Computed values

TlMg5 (space group Cm) / DFT-r2SCAN / mean atomic volume: 23.3 A^3/atom
BeCuTl2F6 (space group C2/c) / DFT-r2SCAN / mean atomic volume: 15.6 A^3/atom
MgBeSiC2 (space group P3m1) / HSEsol / E_f: -0.14 eV per atom
SrLi2As2 (space group P21/m) / r2SCAN+rVV10 / D_calc: 4.08 g cm⁻³ / energy above the convex hull of competing phases: 50 meV/atom / cohesive energy: 3.21 eV per atom / DOS(EF): 0.23 per eV per atom
KMnH2F6 (space group P-1) / r2SCAN+rVV10 / E_f: -2.48 eV per atom
IrV3C (space group Pm-3m) / DFT-r2SCAN / largest site-resolved magnetic moment: 0.38 Bohr magnetons / μ_0M_s: 0.28 T / magnitude of the spin polarisation P at the Fermi energy: 20 % / energy change from FM to the most stable non-FM ordering: 0.3 meV per magnetic atom
TlCuZrS3 (space group Cmcm), no spin / DFT-r2SCAN / E_f: -1.18 eV per atom
MgSmSb (space group Cmcm), nonmagnetic calculation / DFT-r2SCAN / E_f: -0.88 eV per atom
Ir2Ba2Na2O9 (space group P-3m1), transition: Néel / r2SCAN linear response / θCW (linear response): -675 K / magnon bandwidth from linear-response theory: 73 meV / magnon velocity vm calculated by the linear-response method: 39.0 km/s
AlMnCrV (space group F-43m) / DFT-r2SCAN / E_f: -0.28 eV per atom
BaBi2Ta2O9 (space group I4/mmm) / DFT-HSE06 / theoretical min. direct gap: 3.89 eV
manganese dioxide (space group I41/amd) / DFT-r2SCAN / total magnetic moment per atom: 0.00 Bohr magnetons per atom
ZnB2S4 (space group I-4) / r2SCANh / theoretical min. direct gap: 3.65 eV / D_calc: 3.26 g cm⁻³ / energy above the convex hull of competing phases: 33 meV/atom
MoCeSi (space group Pmmn) / DFT-r2SCAN / E_f: -0.45 eV per atom
ZnCu2B2S5 (space group P1) / DFT-HSE06 / E_f: -0.53 eV per atom
SnNi6TeSe (space group I4mm) / DFT-r2SCAN / E_f: -0.19 eV per atom
RuMg3Gd2 (space group P4/mmm) / DFT-r2SCAN / mean atomic volume: 24.0 A^3/atom
MoVFeO7 (space group R3) / r2SCAN+U / mean atomic volume: 17.4 A^3/atom; vs measured: MoVFeO7 (P-1): volume 14.30 Å³/atom (153 K, diffraction)
SiNH (space group Pmn21) / DFT-r2SCAN / D_calc: 2.08 g cm⁻³ / energy above the convex hull of competing phases: 23 meV/atom / cohesive energy: 4.66 eV per atom
NiZr2As2 (space group P63/mmc) / r2SCAN+rVV10 / E_f: -1.16 eV per atom
VTiO3N (space group C2/m) / DFT-r2SCAN / E_f: -2.34 eV per atom
Ta5C4 (space group P-3m1) / DFT-PBE / D_calc: 14.48 g cm⁻³ / energy above the convex hull of competing phases: 29 meV/atom / cohesive energy: 8.62 eV per atom / DOS(EF): 0.47 per eV per atom
La2BrCl2 (space group C2/m), start: r²SCAN / G0W0 from r2SCAN / lowest direct Eg^QP (G0W0 from r2SCAN): 1.09 eV / smallest vertical gap minus band gap by single-shot GW on r2SCAN orbitals: 0.17 eV
TaBiO3Se (space group P21/m) / DFT-r2SCAN / D_calc: 7.54 g cm⁻³ / energy above the convex hull of competing phases: 89 meV/atom / cohesive energy: 5.57 eV per atom
GaBe2Ni3 (space group P4/mmm) / DFT-r2SCAN / total magnetic moment per atom: 0.00 Bohr magnetons per atom
TiLi3RbO4 (space group I4/m) / DFT-HSE06 / theoretical energy gap: 6.30 eV
spinel manganese ferrite / r2SCAN+U / D_calc: 4.93 g cm⁻³; vs measured: density 5 g/cm³ (spinel, X-ray density)
silicon arsenide (space group R3m) / DFT-r2SCAN / D_calc: 3.58 g cm⁻³ / energy above the convex hull of competing phases: 16 meV/atom / cohesive energy: 3.88 eV per atom; vs measured: SiAs (C2/m): density 3.76 g/cm³
TiWNi2Ir4 (space group Amm2) / DFT-r2SCAN / mean atomic volume: 13.5 A^3/atom
WC-type MoN (space group P-6m2) / derived from the RPA on formation and cohesion (on PBEsol's orbitals) / RPA formation energy per N atom: -0.56 eV
Rb2NaMnF6 (space group I4/mmm) / r2SCAN+U fit to orders / spin-wave bandwidth from exchange constants fitted to magnetic orderings: 1 meV / paramagnetic Curie temperature θp by total-energy mapping of magnetic orders: 1 K / Dsw (energy-mapping method): 1 meV Å²; vs measured: Curie-Weiss temperature -8 K (powder, magnetic susceptibility)
IrCu2O3 (space group C2/m) / DFT-r2SCAN / largest site-resolved magnetic moment: 0.74 Bohr magnetons / μ_0M_s: 0.16 T / magnitude of the spin polarisation P at the Fermi energy: 87 %